Benchmark for C6H13NO3 (P-1)

Volume
- calculated, r2SCAN+rVV10: 7.87 Å³/atom
- lab: 8.51 Å³/atom (173 K, diffraction)